Calculated properties

Compound & Space group & System & expt. & Functional & Remark & Result \\
\hline
LiCa$_{2}$PO & P4/mmm, #123 & - & - & DFT-PBEsol & - & formation energy -1.81 eV per atom \\
Pd$_{3}$PtGeSi$_{3}$ & P4mm, #99 & - & - & hybrid DFT (HSE06) & - & calculated energy band gap 0.00 eV \\
Ag$_{2}$CuIn & Imm2, #44 & - & - & PET-OMat-S (machine-learned potential) & doubtful; without LO-TO splitting & highest optical phonon frequency at Γ 158 cm⁻¹ \\
TiZr$_{2}$MoN$_{4}$ & P3m1, #156 & in the TiNb$_{2}$MoN$_{4}$ lattice & - & DFT (r2SCAN) & - & magnetic moment per atom 0.19 μB/atom \\
NiSnF$_{6}$ & R$\bar{3}$, #148 & [0001] axis strained uniaxially by -1% & unstrained NiSnF6 (R-3): volume 13.18 Å³/atom (diffraction) & MACE-MPA-0 (machine-learned potential) & - & volume 13.8 Å3/atom \\
wurtzite CdTe & P6$_{3}$mc, #186 & [0001] axis strained uniaxially by -1% & - & DFT-PBEsol & - & lowest q = 0 optical phonon frequency ν$_{opt}$ (minus sign if imaginary) 25.15 cm⁻¹ \\
Ca2LaAl9 & R-3m & - & - & DFT (r2SCAN) & - & a 5.644 angstrom; lattice parameter c 26.71 angstrom; crystal density 3.122 g/cm³; average nearest-neighbor distance 2.848 angstrom \\
B$_{2}$NP & R3m, #160 & - & - & DFT (r2SCAN) & - & formation energy -0.34 eV per atom \\
Ti$_{3}$Mo & Immm, #71 & - & - & DFT (LDA) & - & DOS within ~0.2 eV of E$_{F}$ 1.368 states/eV per atom; average Fermi velocity 2.765 10⁵ m/s \\
MgCdGe$_{2}$As$_{4}$ & I$\bar{4}$, #82 & under 1 GPa pressure & - & hybrid DFT (HSE06) & - & calculated smallest valence-to-conduction band gap at the same k-point 1.129 eV \\
SrScIn & P4/nmm, #129 & - & - & hybrid DFT (HSE06) & - & volume 32.5 Å3/atom \\
CrMo3Ru2 & R-3m & -2.4% biaxial strain in the (11-20) plane & - & DFT-PBEsol & without LO-TO splitting & highest optical phonon frequency at Γ 418 cm⁻¹ \\